First-principles data

- cubic Na3TeF (Pm-3m), +1.2% uniaxial strain along [111]: r2SCAN+D4 cell volume per atom 20.3 Å3/atom
- solid hydrogen peroxide (HO): MACE-MPA-0+D3(BJ) (machine-learned potential) cell volume per atom 8.8 Å3/atom; vs experiment: volume = 8.24 Å³/atom (diffraction)
- tetragonal CaAu2Ge2 (I4/mmm), on the lattice of CaPd2Ge2: r2SCAN meta-GGA c-axis resistivity–mean free path product 11.49 10⁻¹⁶ Ω m²
- tetragonal MgBeGe2P4 (I-4): DFT (PBEsol) elastic stiffness coefficient c13 58.54 GPa, elastic stiffness coefficient c33 121.8 GPa, elastic stiffness coefficient c44 54.86 GPa, isotropic Poisson ratio (VRH) 0.269, isotropic aggregate VP 6.474 km s⁻¹, transverse elastic wave velocity in the polycrystal 3.641 km s⁻¹
- tetragonal Hf2Mo (I4/mmm), on the lattice of Ti2Mo: DFT (PBEsol) density of states N(E) averaged over approximately EF ± 0.2 eV 1.282 states/eV per atom, average Fermi velocity 3.931 10⁵ m/s
- monoclinic AuSbO4 (C2/c): HSE06 hybrid DFT calculated band gap 3.71 eV
- tetragonal Sb4GaNAs4 (I-4): DFT (PBEsol) formation energy per atom 0.23 eV atom⁻¹
- SrAu2PdGe (Imm2): rVV10 formation energy per atom -0.55 eV atom⁻¹